First-principles data

When Cs<sub>3</sub>Bi intermetallic (Fm-3m) (at 2 GPa) is calculated with HSE06, the theoretical band gap is 1.29 eV. Experimentally, Cs3Bi (phase not stated) at ambient pressure has a band gap of 0.5 eV.
We ran HSE06@PBE on nitratine (NaNO<sub>3</sub>) (+1.5% equibiaxial strain in (0001)) and found that its theoretical band gap is 5.21 eV.
When ordered Si<sub>0.5</sub>Sn<sub>0.5</sub> (R-3m) is calculated with LDA, the theoretical band gap is 0.00 eV.
When wurtzite GaP is calculated with PBEsol, the theoretical band gap is 1.30 eV. Measurements on GaP (P63mc) find a band gap of 2.19 eV (nanostructure, film, 10 K, photoluminescence excitation).
When Mo<sub>3</sub>Al intermetallic (Fm-3m) is calculated with PBEsol, the theoretical band gap is 0.00 eV. As measured, Mo3Al (Pm-3n) has a band gap of 0 eV (a metal, no gap).
When ordered Zr<sub>0.25</sub>Hf<sub>0.75</sub>O<sub>2</sub> (C2/m) (at 6 GPa) is calculated with PBE, the theoretical band gap is 3.68 eV.
We ran revPBE+D3 on Pb<sub>2</sub>Zn<sub>3</sub>SeTe<sub>4</sub> (Imm2) and found that its theoretical band gap is 0.40 eV.
When the scandium lutetium tantalum oxide ScLuTa<sub>2</sub>O<sub>8</sub> (P2) is calculated with HSE06, the theoretical band gap is 5.78 eV.
We ran PBE0@PBE on LaLuO3 (Pnma) (at 4 GPa) and found that its theoretical band gap is 8.28 eV. Experimentally, LaLuO3 (perovskite, Pnma) at ambient pressure has an optical gap of 5.6 eV.
We ran HSE06 on tetragonal YTaO<sub>4</sub> (I4<sub>1</sub>/a) and found that its theoretical band gap is 5.94 eV. In experiments on YTaO4 (P2/c), the optical gap is 5.1 eV (at an unstated temperature, from absorption and luminescence, on a powder).
We ran HSE06 on K<sub>4</sub>HgCS (R3m) (-2% equibiaxial strain in (0001)) and found that its theoretical band gap is 0.86 eV.
We ran PBEsol on MgZnO2 (P3m1) and found that its theoretical band gap is 1.56 eV. In experiments on Mg0.5Zn0.5O (alloy), the band gap is 4.5 eV (film, metastable solid solution).
When the aluminum oxide Al<sub>4</sub>O<sub>5</sub> (Cmcm) (at 10 GPa) is calculated with r2SCAN, the theoretical band gap is 1.12 eV.
When HfGeN<sub>2</sub> (P4/mmm) is calculated with MS2, the theoretical band gap is 0.00 eV.
When CdAs<sub>2</sub>O<sub>6</sub> (P-31m) is calculated with GW (G0W0 from PBE), the theoretical band gap is 3.63 eV.
When FePS<sub>3</sub> (C2/m) (+2.4% biaxial strain in (001), no Poisson relaxation) is calculated with HSE06 (remark: not the ground state), the theoretical band gap is 2.70 eV.